compound  symmetry  system  functional  remark  result  observed
CdZn5SSe5  P3m1  -1.6% uniaxial strain along [11-20]  r2SCAN meta-GGA  -  atomic volume 23.0 Å³/atom  -
Ir2 Si1  Fm-3m  -  MACE-MPA-0 (machine-learned potential)  -  heat of formation -0.52 eV/atom  -
Co1 Cu3 Sc4  P4/mmm  -  vdW-DF2  -  density of states within about 0.2 eV of the Fermi energy 0.817 states/eV per atom; spin polarization ratio near the Fermi energy 3.04 %; largest local spin magnetic moment μ_spin 0.745 μB  -
α-Fe2O3  R-3c  at 5 GPa  vdW-DF-cx  doubtful: the result may owe much to the strain of another method's geometry  density of states within about 0.2 eV of the Fermi energy 0.834 states/eV per atom; spin polarization ratio near the Fermi energy -99.36 %; largest local spin magnetic moment μ_spin 0.948 μB  Fe2O3 (hematite, R-3c) at ambient pressure: ordered moment = 4.9 μB (for Fe, bulk)
B-Ta2O5  C2/c  -  r2SCAN meta-GGA  -  atomic volume 12.0 Å³/atom  Ta2O5 (Pmmm): volume = 12.73 Å³/atom (diffraction)
Cu1 V7  I4/mmm  -  HSE06 hybrid DFT  without LO-TO splitting  highest Γ-point phonon frequency 317 cm^-1  -
Ge1 I4  C2/c  -  HSE06+D3  -  mean radius of the first coordination shell around the iodine site 2.511 angstrom  -
C5H8F4N2O  C2/c  at 1.5 GPa  PET-OMat-S+D3(BJ) (machine-learned potential)  -  atomic volume 8.2 Å³/atom  C5H8F4N2O (C2/c) at ambient pressure: volume = 9.04 Å³/atom (93 K, diffraction)
Bi2 Ga7  P-31m  -  HSE06 hybrid DFT  -  theoretical energy gap 0.00 eV  -
Bi1 Li1 O2  P21/m  -  rev-vdW-DF2  -  compression modulus 46 GPa  -
S2 Ta1  R-3m  -3% uniaxial strain along [11-20], other dimensions held  rev-vdW-DF2  -  theoretical energy gap 0.00 eV  -
chalcopyrite ZnSiP2  -  -1.6% biaxial strain in the (001) plane  mBJ  -  theoretical min. direct gap 2.228 eV  unstrained ZnSiP2 (chalcopyrite, I-42d): smallest direct gap = 2.98 eV (A transition, pseudodirect material)
LaY2ScP4  Imma  Imma order with 62% unlike pairs  r2SCAN meta-GGA  -  atomic volume 23.3 Å³/atom  -
B3 In1 N3 P1  Imm2  -  rev-vdW-DF2  -  mass density 3.402 g cm⁻³; mean NN distance 1.578 angstrom; length of lattice vector a 2.562 angstrom; b lattice parameter 10.01 angstrom; cell length c 8.386 angstrom; mean radius of the first coordination shell around the indium site 2.193 angstrom  -
Mo1 N2 Nb1  P-6m2  -  r2SCAN meta-GGA  -  second-order elastic constant C13 213.4 GPa; second-order elastic constant C33 736.0 GPa; second-order elastic constant C44 165.4 GPa; Hill-averaged Poisson ratio 0.263; speed of sound (longitudinal, polycrystalline) 8.412 km/s; aggregate shear-wave velocity VS 4.770 km/s  -
Al1 Co1 Mo1 Ru1  Pmmm  -  r2SCAN meta-GGA  -  orbital part of the moment on the most strongly magnetic element 0.060 μB; Hill-averaged Poisson ratio 0.302; speed of sound (longitudinal, polycrystalline) 6.518 km/s; aggregate shear-wave velocity VS 3.474 km/s; Debye temperature (elastic) 485.0 K  -
Fe1 Ga2 Pt1  P4/mmm  -  SevenNet-0 (machine-learned potential)  -  minimum optical phonon frequency ω_min at the Γ point (imaginary modes negative) 48.50 cm^-1  -
Nb10 Pd1 Pt1  C2/m  -  r2SCAN meta-GGA  -  average Nb-site bond length (14 nearest neighbors) 3.018 angstrom  -
AgCu7  P-6m2  -  GGA-PBEsol  -  heat of formation 0.30 eV/atom  -
Cu1 Ir4 Ni3  Pmm2  -  r2SCAN meta-GGA  -  density of states within about 0.4 eV of the Fermi energy 1.216 states/eV per atom; energy relative to the Fmm2 ordering -0.357 meV per atom  -
Y2V2CSi2  C2/m  -  r2SCAN meta-GGA  -  density of states within about 0.2 eV of the Fermi energy 0.614 states/eV per atom  -
Ga2 Nb1 Ti2  P4/mbm  -  HSEsol  -  atomic volume 15.8 Å³/atom  -
KHgTlCl6  P312  -  r²SCAN+SOC  -  electron band mass 0.79 m₀  -
C3H3N7S3  P-1  at 1.5 GPa  HSE06+D3  -  theoretical min. direct gap 1.655 eV  -